Simulation summary

Crystal; Space group; Functional; Volume [Å³/atom]; experimental value
orthorhombic TcO3F; Cmc21, #36; r²SCAN+rVV10; 14.9; TcO3F (P21/c): volume = 13.40 Å³/atom (158 K, diffraction)